Simulation summary

| Crystal | Symmetry | System | Functional | Remark | Result | experiment |
|---|---|---|---|---|---|---|
| tetragonal B₂GaAl₂N₅ | I4̄m2 | - | DFT (PBEsol) | - | elastic stiffness constant C33 459.6 GPa; elastic stiffness constant C44 193.1 GPa; Poisson's ratio (Voigt–Reuss–Hill average) 0.236; empirical-model Hv 24.13 GPa; isotropic aggregate VP 10.57 km s⁻¹; isotropic aggregate VS 6.215 km s⁻¹ | - |
| tetragonal Ga₂Se₂Te | I4₁md | +1% uniaxial strain parallel to [001] | B3PW91 | - | average volume per atom 30.0 Å³ per atom | unstrained Ga2Se2Te (I41md): volume 28.26 Å³/atom (diffraction) |
| cubic AlPd₂V | Fm3̄m | keeping the VNi₂Al lattice | r2SCAN meta-GGA | - | net magnetization 0.54 μ_B/atom | - |
| CaSr5As4 | P-3m1 | - | PET-MAD-S 1.6 (machine-learned potential) | - | average volume per atom 32.4 Å³ per atom | - |
| orthorhombic ordered CsNi₂Se₁.₅S₀.₅ | Amm2 | - | DFT (PBEsol) | - | elastic Debye temperature θD 197.4 K | - |
| trigonal HfVS₃Se | P3m1 | - | SCAN+rVV10 | - | net magnetization 0.17 μ_B/atom | - |
| YNbGa | P4/nmm | - | HSE06 hybrid DFT | - | density of states within about 0.2 eV of the Fermi energy 0.319 states/eV per atom | - |
| tetragonal Zn₂WTi₅ | I4/mmm | - | PET-OMat-S (machine-learned potential) | - | elastic stiffness constant C44 65.83 GPa; Poisson's ratio (Voigt–Reuss–Hill average) 0.377; isotropic aggregate VP 4.719 km s⁻¹; isotropic aggregate VS 2.097 km s⁻¹; elastic Debye temperature θD 278.4 K | - |
| trigonal AlGaNP | P3m1 | - | r2SCAN meta-GGA | - | lowest zone-centre optic mode frequency (negative when imaginary) 73.69 1/cm | - |
| InGeO3 | P-31m | - | DFT (PBEsol) | - | εs 9.6 | - |
| trigonal Lu₃C₂ | P3̄m1 | - | HSE06 hybrid DFT | - | lowest zone-centre optic mode frequency (negative when imaginary) 68.31 1/cm | - |
| orthorhombic In₂Al₃NAs₄ | Imm2 | - | DFT (PBEsol) | - | average volume per atom 21.7 Å³ per atom | - |
| ε-SnAg₃ | Pmmn | - | DFT (PBEsol) | - | lowest zone-centre optic mode frequency (negative when imaginary) 67.09 1/cm | - |
| Sr4IrAu | P4/mmm | - | DFT (PBEsol) | without LO-TO splitting | highest Γ-point phonon frequency 152 1/cm | - |
| rhombohedral YHBrI | R3m | - | rVV10 | - | ΔHf -1.62 eV atom⁻¹ | - |
| ZrPtO4 | I41md | - | DFT (PBEsol) | - | ΔHf -1.95 eV atom⁻¹ | - |
| trigonal HgCd₅Se₄Te₂ | P3m1 | +3% uniaxial strain parallel to [112̄0] | Stillinger-Weber (force field) | - | strain energy per atom 5.209 meV per atom; uniaxial tensile stress (negative in compression) 1.877 GPa | - |
| Ba3CaSe4 | P4/mmm | -4.5% uniaxial strain along [110], other dimensions held | HSE06 hybrid DFT | - | theoretical smallest valence-to-conduction band gap at the same k-point 2.580 eV | - |
| rhombohedral Ir₂Nb₃Zr₃ | R32 | keeping the Ti₃Nb₃Ir₂ lattice | r2SCAN+rVV10 | - | density of states within about 0.2 eV of the Fermi energy 0.698 states/eV per atom | - |
| trigonal GeSi₂ | P3m1 | - | DFT (PBEsol) | - | average volume per atom 20.9 Å³ per atom | - |
| AlInB2PAs3 | Cm | - | HSE06 hybrid DFT | - | theoretical energy gap 0.85 eV | - |
| Ti4SiC2As | P-6m2 | - | PET-OMat-S (machine-learned potential) | - | average volume per atom 13.2 Å³ per atom | - |
| Cd2ZnS2Te | P3m1 | - | DFT (PBEsol) | - | elastic stiffness constant C44 15.88 GPa; Poisson's ratio (Voigt–Reuss–Hill average) 0.353; isotropic aggregate VP 3.871 km s⁻¹; isotropic aggregate VS 1.846 km s⁻¹; elastic Debye temperature θD 209.5 K | - |
| tetragonal Ag₂BaBr₈ | I422 | - | SevenNet-l3i5 (machine-learned potential) | - | lowest zone-centre optic mode frequency (negative when imaginary) 24.58 1/cm | - |
| triclinic GaCsGeSeS₃ | P1 | - | r2SCAN meta-GGA | doubtful | direction-averaged hole mass mh (harmonic mean) 1.369 m₀ | - |
| monoclinic SnSi₃GeO₉ | C2 | - | HSE06 hybrid DFT | - | isotropic aggregate VP 6.841 km s⁻¹; isotropic aggregate VS 3.897 km s⁻¹; elastic Debye temperature θD 568.0 K | - |
| rhombohedral CuCNSe | R3m | - | EV93 | doubtful | electron effective mass m* 1.24 m₀ | - |
| CoGa2Se4 | I-42m | -0.75% biaxial strain in the (001) plane | HSE06 hybrid DFT | - | (001) out-of-plane strain 0.658 % | - |
| Cd3Zn3S2Te4 | Cm | +0.5% biaxial strain in the (001) plane | r2SCAN meta-GGA | - | theoretical energy gap 0.60 eV | - |
| lithium niobite (LiNbO₂) | - | (101̄0) plane strained biaxially by -2% | DFT (PBEsol) | without LO-TO splitting | highest Γ-point phonon frequency 722 1/cm | - |
| 2H-zinc(II) selenide | - | (112̄0) plane strained biaxially by +2% | DFT-LDA | - | theoretical smallest valence-to-conduction band gap at the same k-point 1.138 eV | unstrained ZnSe (wurtzite, P63mc): band gap 2.8 eV (0 K, direct) |
| tetragonal BiLa₂O₂ | I4/mmm | (001) plane strained biaxially by +0.8% | SevenNet-l3i5 (machine-learned potential) | - | strain energy per atom 0.959 meV per atom; average in-plane stress (σxx + σyy)/2 (tensile > 0) 0.811 GPa | - |